formula  space group  case  functional  remark  result  experiment
delta-GaSe  -  Te incorporated on the Se sublattice (site 3 of 4), site fraction 1/24  HSE06+D3(BJ)  -  calculated widest DOS gap near the Fermi level E$_F$ 1.672 eV; calculated energy of the lowest unoccupied state relative to the highest occupied state 1.672 eV  GaSe (P63mc): band gap 3.5 eV (film, 1 layer, 77 K, scanning tunnelling spectroscopy)
HfIr5Al4  P4/mmm  -  r2SCAN+D3(BJ)-ATM  doubtful  density of states within about 0.4 eV of the Fermi energy 0.176 states/eV per atom  -
rhombohedral Hf$_2$GaN(11$\bar{2}$0) surface  R$\bar{3}$m  6.4 Å thick film  BLYP  -  density of states within about 0.2 eV of the Fermi energy 0.559 states/eV per atom  -
cubic Cr$_{23}$C$_6$  Fm$\bar{3}$m  Fe incorporated on the Cr sublattice (12-fold site), site fraction 1/23  HSE06  -  density of states within about 0.4 eV of the Fermi energy 0.432 states/eV per atom  -
rhombohedral Mo$_4$Cr$_9$  R$\bar{3}$m  -  r2SCAN  -  density of states within about 0.4 eV of the Fermi energy 1.100 states/eV per atom  -
orthorhombic Tl$_2$Cu$_2$GeTe$_4$  Fmm2  neutral Ge-on-Tl antisite defect, 36-atom simulation cell, with respect to the elemental phases  LDA  doubtful: it includes the strain energy of another functional's geometry  energy of formation 1.2 eV  -
A15 V$_3$Ir  -  Mg incorporated on the vanadium sublattice, site fraction 1/24  r2SCAN  -  a 4.766 angstrom; average distance from the dopant site to its 14 nearest neighbors 2.792 angstrom; ΔV/V (per-atom volumes) 0.636 %  -
rhombohedral ordered InTe$_{0.5}$S$_{0.5}$  R3m  2D slab, 1 ML  r2SCAN+D3(BJ)  doubtful  E$_{vac}$ − E$_{CBM}$ 4.6 eV  -
rhombohedral AgCuF$_6$(10$\bar{1}$0) surface  R$\bar{3}$  4.5 Å thick film  optPBE-vdW  -  calculated minimum direct band gap 0.627 eV  -
Zr2TiGeO8  Imm2  -  HSE06  -  calculated band-gap energy 3.8 eV  -
monoclinic ordered Sn$_{0.6}$Ge$_{0.4}$  C2  Sb incorporated on the Sn sublattice (site 1 of 6), site fraction 1/18  r2SCAN  -  density of states within about 0.4 eV of the Fermi energy 0.147 states/eV per atom  -
rhombohedral YbAl$_3$B$_4$O$_{12}$  R32  neutral B vacancy (site 1 of 2), calculated in a cell of 40 atoms  r2SCAN  4f levels left out; 4f moments left out  total magnetic moment per cell 3 μ_B; largest atomic spin magnetic moment 0.787 μ_B  -
rhombohedral PbBrI  R$\bar{3}$m  Cl incorporated on the I sublattice, site fraction 1/8  HSE06  -  calculated widest DOS gap near the Fermi level E$_F$ 2.982 eV; calculated energy of the lowest unoccupied state relative to the highest occupied state 2.982 eV  -
MgAgAs-type TiPtGe  -  Ta incorporated on the Ge sublattice, site fraction 1/8  mBJ  -  total magnetic moment per cell 1 μ_B; largest atomic spin magnetic moment 0.259 μ_B  -
monoclinic HfS$_2$Br$_2$  C2/m  2D slab, 2 monolayers  HSE06+D3  -  calculated band-gap energy 2.7 eV  -
tetragonal Y$_2$CoPtC  P4/mmm  Ni incorporated on the Co sublattice, site fraction 1/6  r2SCAN  -  substitutional energy -0.3 eV  -